Simulation summary

compound  space group  case  method  remark  result  measured
BiNi2GaO6  R3  -2.4% biaxial strain in the (11-20) plane  PBEsol  -  total magnetic moment per atom 0.19 μB/atom  -
C12H6Se6  C2/c  -  PET-OMat-S+D3(BJ) (machine-learned potential)  doubtful: it relaxed to a cell whose proportions differ from the given one's by over 8%; without LO-TO splitting  maximum zone-center phonon frequency (no LO-TO splitting) 3150 cm⁻¹  -
Zr4In2AlGa  Cmmm  +1% biaxial strain in the (001) plane  PBEsol  -  electronic density of states near the Fermi level (within about 0.4 eV) 0.680 states/eV per atom; E(ε) − E(0) 2.617 meV atom⁻¹; average in-plane stress (tensile positive) 2.049 GPa  -
ZrTi7Au2Ag2  I4mm  +1.5% biaxial strain in the (001) plane  EAM (force field)  doubtful: it relaxed to a cell whose proportions differ from the given one's by over 8%  E(ε) − E(0) 1.516 meV atom⁻¹; average in-plane stress (tensile positive) 0.818 GPa  -
SrCd5Bi4  P-3m1  +0.5% uniaxial strain along [11-20]  vdW-DF  -  electronic density of states near the Fermi level (within about 0.2 eV) 0.269 states/eV per atom  -
Ba2CdSeO6  Fm-3m  -  PBEsol  -  bulk elastic modulus 128 GPa  -
TiCr2Pt9  P4/mmm  -  PBEsol  -  bulk elastic modulus 262 GPa  -
In3S4  Cmmm  -  LDA  -  lowest zone-center optical phonon frequency (negative if imaginary) 44.93 cm⁻¹  -
MgGeO3 (magnesium metagermanate)  R3  -3.6% biaxial strain in the (0001) plane  PBEsol  -  me* 0.34 mₑ  -
TiNbCr2N4  Pmm2  at 4.5 GPa  r2SCAN  -  cell parameter a 3.000 Å; b 4.248 Å; unit cell dimension c 5.929 Å; mass per unit volume 6.610 g/cm^3; average nearest-neighbor distance ⟨dNN⟩ 2.077 Å; average distance from the Nb site to its 6 nearest neighbors 2.152 Å  -
YFe2Al2  I4/mmm  spins ferromagnetic  LDA  -  electronic density of states near the Fermi level (within about 0.4 eV) 1.026 states/eV per atom; degree of spin polarisation around EF -29.04 %; maximum local spin moment 1.021 μB  -
C4H11NO2Te  Pmn21  -  LDA  -  calculated electronic band gap 2.67 eV  -
TiCr2Ag9  P4/mmm  on the lattice of TiCr2Pt9  PBEsol  -  C13 205.1 GPa; C33 250.8 GPa; C44 86.12 GPa; maximum local spin moment 3.796 μB; ν (Hill average) 0.390; longitudinal wave speed cL in a polycrystal 5.211 km s⁻¹  -
Y3P2Bi  P-3m1  at 2 GPa  PBEsol  -  calculated electronic band gap 0.00 eV  -
In6AsP5  P31m  -  TASK  -  calculated electronic band gap 1.62 eV  -
Cs2InBiI6  R3  +0.75% shear strain between [1-100] and [0001]  B3LYP  -  calculated lowest direct bandgap 1.259 eV  -
NbWMoSe6  P3m1  -  r2SCAN+rVV10  -  electronic density of states near the Fermi level (within about 0.2 eV) 0.305 states/eV per atom; GH 32.82 GPa; E_VRH 80.85 GPa; C11 179.6 GPa; C12 49.92 GPa; C13 13.49 GPa  -
ScGaGe  Cmcm  -  PBEsol  -  formation energy from the elements -0.60 eV atom⁻¹  -
CrFe3S6  R-3  -  MACE-MPA-0 (machine-learned potential)  -  C44 32.21 GPa; ν (Hill average) 0.206; longitudinal wave speed cL in a polycrystal 4.433 km s⁻¹; S-wave velocity of the polycrystalline material 2.696 km s⁻¹; Debye characteristic temperature from elastic data 356.2 K  -
Ni2AgSb  P4/mmm  -  PBEsol  -  V/N 14.3 Å^3/atom  -
YGaN2  P3m1  -  r2SCAN  doubtful  reciprocal of the direction-averaged inverse hole effective mass 2.067 mₑ  -
W3Ru2Ni  P4/mmm  -  HSE06  without LO-TO splitting  maximum zone-center phonon frequency (no LO-TO splitting) 219 cm⁻¹  -
Rh2Al2Sn  P-3m1  -  RPA@r2SCAN  -  formation energy from the elements -0.67 eV atom⁻¹  -
A15 V3Sb  -  -  PBEsol  -  V/N 14.5 Å^3/atom  volume = 15.07 Å³/atom (diffraction)